DFT results

PET-OMat-S (machine-learned potential) run on AgAlCaLa (P4mm, no. 99) finished: volume = 26.7 Å³/atom
PET-OMat-S (machine-learned potential) run on BaO3Pd (R-3, no. 148) finished: volume = 15.9 Å³/atom
PET-OMAD-S (machine-learned potential) run on CaZr2Ir2 (I4/mmm), +3% biaxial strain in the (001) plane finished: volume = 22.4 Å³/atom
LDA run on Ag2Cu2InSn (I4mm, no. 107) finished: volume = 17.2 Å³/atom
HSE06 run on Ga2PtRhTi2 (P-6m2, no. 187) finished: volume = 14.8 Å³/atom
HISS run on B4InScZr2 (Cmmm, no. 65) finished: volume = 14.6 Å³/atom
rVV10 run on ordered HgBr1.5I0.5 (Cm, no. 8), under 2 GPa pressure finished: volume = 30.4 Å³/atom
r2SCAN run on BiK2Na (F-43m, no. 216) finished: volume = 34.9 Å³/atom
HISS run on L12 Rh3V, uniaxial [001] strain of -2.4% finished: volume = 13.0 Å³/atom; vs expt.: unstrained Rh3V (Pm-3m): volume 13.66 Å³/atom (diffraction)
r2SCAN run on CdInPSe (R3m, no. 160) finished: volume = 27.2 Å³/atom
r²SCAN-L run on La2NiP2 (I4/mmm, no. 139), +3% (100) biaxial strain finished: volume = 25.8 Å³/atom
r²SCAN+D3(BJ) run on InPt5 (P-62m, no. 189) finished: volume = 15.7 Å³/atom
LDA run on KNSeSr2 (P4/mmm, no. 123) finished: volume = 25.1 Å³/atom
r2SCAN run on Ag4Cu (I4/mmm, no. 139) finished: volume = 16.1 Å³/atom
MS1 run on PtV7 (I4/mmm, no. 139) finished: volume = 13.3 Å³/atom
r²SCAN+rVV10 run on D019 Ir3Mo finished: volume = 14.3 Å³/atom; vs expt.: volume 14.29 Å³/atom (diffraction)
LDA run on CaCdF4 (P4/mmm, no. 123), superlattice, 1/1 stacking finished: volume = 12.8 Å³/atom
PBEsol run on N3NbTiV (Cm, no. 8) finished: volume = 9.5 Å³/atom
r2SCAN run on La3S4Y (Cmmm, no. 65) finished: volume = 24.4 Å³/atom
HSE06 run on PbSe2Sn (P4/nmm, no. 129) finished: volume = 28.4 Å³/atom
MACE-MPA-0 (machine-learned potential) run on MoN2W2Zr (Amm2, no. 38) finished: volume = 13.3 Å³/atom
PBEsol run on TiV3Rh2Pt2 (Fmmm) finished: volume = 13.8 Å³/atom
PET-OMat-S (machine-learned potential) run on Cs2H2Pd (I4/mmm, no. 139) finished: volume = 28.3 Å³/atom
r2SCAN run on rutile hafnium oxide, -1% (001) biaxial strain finished: volume = 12.2 Å³/atom; vs expt.: unstrained HfO2 (P21/c): volume 11.53 Å³/atom (diffraction)